Calculated properties

Crystal, Symmetry, System, Method, Result, experiment
Al2LuYO6, No. 164, -1% uniaxial strain along [1-100], revTPSS, theoretical minimum direct band gap 3.992 eV, -
GdOF, Cmme, -, PBEsol+SOC, net spin moment 0.00 μB per atom, -
GaCo2Sc, No. 63, on the lattice of ScPt2Ga, HSE12s, theoretical band-gap energy 0.00 eV, -
Hf2Al2O7, No. 12, -, r2SCAN+rVV10, conduction-band effective mass 0.57 m0, -
C14H14Br2N2OZn, No. 2, -, HSE06+D3, theoretical minimum direct band gap 2.910 eV, -
Cu3AgRu2, No. 38, -, r2SCAN+SOC, formation energy from the elements 0.46 eV per atom, -
Ga5In2P5Sb2, No. 160, -, AK13, theoretical minimum direct band gap 0.303 eV, -
CsKCa2Sb2, P4mm, -, PET-OMat-S (machine-learned potential), V/N 42.0 Å^3/atom, -
Ta2MgBa3S9, No. 164, -, MACE-MPA-0 (machine-learned potential), formation energy from the elements -1.47 eV per atom, -
ZrSn2S4Te2, No. 164, -1.5% uniaxial strain along [11-20], rev-vdW-DF2, density of states within about 0.2 eV of the Fermi energy 0.410 states/eV per atom; E_strained − E_unstrained 1.281 meV/atom; uniaxial stress (tension positive) -0.936 GPa, -
SnBePAs, No. 9, -, PBEsol, conduction-band effective mass 0.31 m0, -
ferroelectric orthorhombic HfO2, -, -2.25% uniaxial strain along [001], r²SCAN, conduction-band effective mass 1.78 m0, -
Ni3PtFe2Cr2, No. 107, -, PET-OMat-S (machine-learned potential), incompressibility 172 GPa, -
Si3TeO8, No. 5, -, MACE-MPA-0 (machine-learned potential), lowest Γ-point phonon frequency excluding acoustic modes (imaginary reported as negative) 86.43 cm^-1, -
TlKGe2H6, No. 6, -, PET-OMat-S (machine-learned potential), incompressibility 8 GPa, -
AgAlS2, Aem2, -, PET-OMat-S (machine-learned potential), V/N 21.9 Å^3/atom, AgAlS2 (P3m1): volume = 18.14 Å³/atom (diffraction)